anticotunnite Mg₂Si by r2SCAN => ΔH_f -0.12 eV per atom [expt.: Mg2Si (Fm-3m): formation enthalpy -67 kJ/mol]
Mn₃O₄ (Cmcm) by r2SCAN => net spin moment 0.00 μB per atom [expt.: Mn3O4 (I41/amd): saturation moment per atom 0.267 μB (in a field of 10 kOe)]